## TiTa4VC4 (C2/m), (001) plane strained biaxially by +2%
PET-OMat-S (machine-learned potential) results
strain energy per atom: 13.12 meV per atom
average of the two in-plane principal stresses (tension taken as positive): 8.326 GPa

## RbAgO (P4/nmm)
MACE-MPA-0 (machine-learned potential) results
V/N: 33.8 Å^3/atom
lab value: RbAgO (I-4m2): volume 24.55 Å³/atom (diffraction)

## TaVC2 (R-3m)
DFT-PBEsol results
ρ0λ within the basal plane: 8.527 10⁻¹⁶ Ω m²
ρ0 × λ (∥ c): 11.55 10⁻¹⁶ Ω m²

## chromium(III) selenide (R-3)
DFT (r2SCAN) results
D(E) averaged from about 0.2 eV below to about 0.2 eV above EF: 0.044 states/eV per atom
largest local spin magnetic moment μ_spin: 2.925 Bohr magnetons
lab value: ordered moment 2.6 μB (for Cr, 6.5 K, quoted from the magnetic structure study of Adachi et al.)

## ordered Mg0.2Cd0.6Zn0.2Te (Cm), (001) plane strained biaxially by -1%
DFT (r2SCAN) results
V/N: 33.2 Å^3/atom

## nickel oxide (R-3m), ε_[11-20] = -1.5%, uniaxial
DFT-PBEsol results
c-axis length: 7.140 angstrom
ρ: 7.121 g cm⁻³
average nearest-neighbour interatomic distance: 2.054 angstrom
min. Ni–1NN distance: 2.054 angstrom
d_max from Ni to its first coordination shell: 2.064 angstrom
mean transverse strain ε_trans: 0.566 %
lab value: unstrained NiO (trigonal, R-3m): density 6.79 g/cm³ (296 K, X-ray density); unstrained NiO (trigonally distorted rock salt, R-3m): a = 2.956, c = 7.228 Å (hexagonal setting, powder X-ray diffraction)

## ordered MoSe1.2Te0.8 (P3m1)
DFT-PBE results
remark: doubtful: it includes the strain energy of another functional's geometry
ΔHf: -0.24 eV atom⁻¹

## Sr4Fe5P5 (Cmcm)
DFT-PBE results
largest local spin magnetic moment μ_spin: 2.500 Bohr magnetons

## ordered AgCoAl0.5Ga0.5O3 (Pmm2)
RPBE results
remark: not the ground state
D(E) averaged from about 0.4 eV below to about 0.4 eV above EF: 0.380 states/eV per atom
degree of spin polarisation around EF: -92.29 %
largest local spin magnetic moment μ_spin: 2.543 Bohr magnetons

## NbIr3 (Pm-3m)
DFT-PBEsol results
ρ: 19.00 g cm⁻³
average nearest-neighbour interatomic distance: 2.745 angstrom
lattice constant a: 3.882 angstrom
average of the 12 shortest interatomic distances from the Ir site: 2.745 angstrom
lab value: density 18.8 g/cm³ (L12), a = 3.893 Å (diffraction)

## manganese(II) chloride (C2/m), in the MnBr2 lattice
rev-vdW-DF2 results
magnetic moment: 0.00 μB/atom

## HoMnB3C (Pbam)
DFT-PBE results
V/N: 9.1 Å^3/atom

## TiTa3Nb2C3 (Cm), (001) plane strained biaxially by +2%
DFT-PBEsol results
calculated bandgap energy: 0.00 eV

## WReS3Se (P3m1)
DFT (LDA) results
D(E) averaged from about 0.2 eV below to about 0.2 eV above EF: 0.563 states/eV per atom
degree of spin polarisation around EF: 4.35 %
largest local spin magnetic moment μ_spin: 0.217 Bohr magnetons

## Eu2ZnAl3 (R-3m)
MACE-MPA-0 (machine-learned potential) results
bulk modulus B: 52 GPa

## ordered In0.8Ga0.2Sb (Imm2)
DFT-PBE results
ΔHf: -0.12 eV atom⁻¹